DFT results

optB86b-vdW predicts that PbTi$_3$ [No. 63] has a calculated band gap of 0.00 eV.

HSE12 predicts that Ga$_2$Pt$_3$Mn [No. 164] (remark: not the ground state) has a volume of 15.1 Å³/atom.

DFT (PBEsol) predicts that PtTiO$_4$ [No. 109] has a hole mass (harmonic mean over directions) of 1.371 m_e, a shear modulus (Hill average) of 80.88 GPa, a Young's modulus (Hill average) of 218.4 GPa, an elastic constant C11 of 460.1 GPa and an elastic constant C12 of 35.21 GPa.

DFT (PBEsol) predicts that tungsten monosulfide [No. 109] has a resistivity times mean free path, ρλ (in the basal plane) of 6.834 10⁻¹⁶ Ω m² and a resistivity times mean free path, ρλ (along c) of 12.95 10⁻¹⁶ Ω m².

PET-OMat-S (machine-learned potential) predicts that Al$_3$In$_2$P$_4$As [No. 160] has a shear modulus (Hill average) of 37.17 GPa, a Young's modulus (Hill average) of 94.32 GPa, an elastic constant C11 of 122.0 GPa, an elastic constant C12 of 41.81 GPa, an elastic constant C13 of 36.46 GPa and an elastic constant C33 of 139.0 GPa.

HSE06 hybrid DFT gives CuTiZr [No. 107] a volume of 17.4 Å³/atom.

DD-RSH-CAM gives CuPt-ordered AlGaAs$_2$ (at 2 GPa) a calculated smallest direct gap of 1.940 eV.

r2SCAN meta-GGA gives nickel monoboride [No. 62] a density of 7.285 g/cm³, a mean distance to the nearest neighbour of 1.946 Å, a lattice constant a of 5.454 Å, a lattice constant b of 2.957 Å, a lattice constant c of 3.929 Å and a shortest distance from Ni to another atom of 2.115 Å. In experiments on NiB (CrB type, Cmcm), the density is 7.13 g/cm³.

SCAN+rVV10 gives Fr2MnCdBrCl5 [Cm] (remark: doubtful: it includes the strain energy of another functional's geometry) an energy of formation of -1.82 eV/atom.

r2SCAN meta-GGA predicts that zincblende magnesium telluride (-2% biaxial strain in the (111) plane) has a lattice constant a of 6.410 Å, a density of 3.834 g/cm³, a mean distance to the nearest neighbour of 2.771 Å, a shortest distance from Te to its first shell of neighbours of 2.771 Å, a longest distance from Te to its first shell of neighbours of 2.791 Å and a strain normal to the (111) plane of 1.547 %. In experiments on unstrained MgTe (wurtzite, P63mc), the density is 3.85 g/cm³. In experiments on unstrained MgTe (zincblende, F-43m), a = 6.42 Å.

DFT (PBEsol) gives Ga$_3$Zn$_3$PdAg$_2$Sr$_3$ [No. 8] (remark: doubtful: it relaxed to a cell whose proportions differ from the given one's by over 8%) a bulk modulus of 50 GPa.

optB88-vdW gives HgMg$_3$Te$_4$ [No. 215] a lowest optical phonon at the zone centre (negative if imaginary) of 34.48 cm⁻¹.

HSE06 hybrid DFT gives Au6TeSe6 [R-3m] a calculated band gap of 0.00 eV.

vdW-DF3-opt2 predicts that AlB2-type NbB2 [P6/mmm] has a density of states within about 0.2 eV of the Fermi level of 0.356 states/eV per atom and a mean Fermi velocity of 8.032 10⁵ m/s.

r2SCAN meta-GGA gives B2 nickel monoaluminide [No. 221] (+2% uniaxial strain along [110]) a volume of 11.9 Å³/atom. Experiment gives unstrained NiAl (Pm-3m) a volume of 11.96 Å³/atom (diffraction).

DFT-LDA gives In2AlGaTe4 [I-42m] an energy of formation of -0.33 eV/atom.

MACE-MPA-0 (machine-learned potential) predicts that TaGa [Cmcm] has a volume of 16.3 Å³/atom.

SG4 predicts that TlAgSe [P4/nmm] has an energy of formation of -0.22 eV/atom. In experiments on TlAgSe (phase not stated), the formation enthalpy is -74.3 kJ/mol (298 K, EMF).

r2SCAN meta-GGA predicts that AgCo$_2$MnN [No. 123] has a calculated band gap of 0.00 eV.

MACE-MPA-0+D3(BJ) (machine-learned potential) gives AlPTeSe3 [P1] a volume of 27.3 Å³/atom.

PET-OMat-S (machine-learned potential) gives Au$_2$Mo [No. 227] a lowest optical phonon at the zone centre (negative if imaginary) of -48.60 cm⁻¹.

HSE06 hybrid DFT gives Lu4Pd3PtBi4 [P-43m] a calculated band gap of 0.00 eV.

BEEF-vdW predicts that Ca$_3$GeO$_5$ [No. 215] has a volume of 15.0 Å³/atom.

r2SCAN meta-GGA gives Li4PbSb2 [R-3m] (remark: without LO-TO splitting) a top optical phonon of 346 cm-1.

r2SCAN meta-GGA gives Co$_3$YB$_2$ [No. 191] (at 10 GPa) a lattice constant a of 4.935 Å, a lattice constant c of 2.910 Å, a density of 7.772 g/cm³, a mean distance to the nearest neighbour of 2.172 Å, a shortest distance from Co to its first shell of neighbours of 2.036 Å and a longest distance from Co to its first shell of neighbours of 2.036 Å. Experimentally, Co3YB2 (P6/mmm) at ambient pressure has a = 5.042 Å (298 K).

OFR2 gives Ru2Ge3 [P-4c2] (at 12 GPa) a calculated band gap of 0.37 eV. In experiments on Ru2Ge3 (tetragonal high-temperature phase, P-4c2) at ambient pressure, the band gap is 0.34 eV (high-temperature phase, gap derived from resistivity, resistivity vs temperature).

r2SCAN meta-GGA gives CrMo$_2$TaO$_6$ [No. 146] (remark: doubtful) a density of states within about 0.2 eV of the Fermi level of 0.226 states/eV per atom, a spin polarisation near the Fermi level of -98.18 % and a largest spin moment on one atom of 2.353 μB.

HSE06 hybrid DFT predicts that GeSiO$_4$ [No. 82] has a calculated band gap of 6.78 eV.

HSE06 hybrid DFT gives MnMo4 [R-3m] (remark: not the ground state; doubtful) a lowest optical phonon at the zone centre (negative if imaginary) of 186.6 cm⁻¹.

DFT (PBEsol) gives Rb2Pt [Fm-3m] a mean electron mass of 0.61 m_e.

DFT (PBEsol) gives Al3GaO4 [P1] (-1.2% uniaxial strain along [001]) an energy relative to the unstrained cell of 0.867 meV/atom and a uniaxial stress, positive in tension of -1.546 GPa.

DFT (PBEsol) gives GaCo [No. 166] a volume of 11.4 Å³/atom. Measurements on GaCo (Pm-3m) find a volume of 11.92 Å³/atom (diffraction).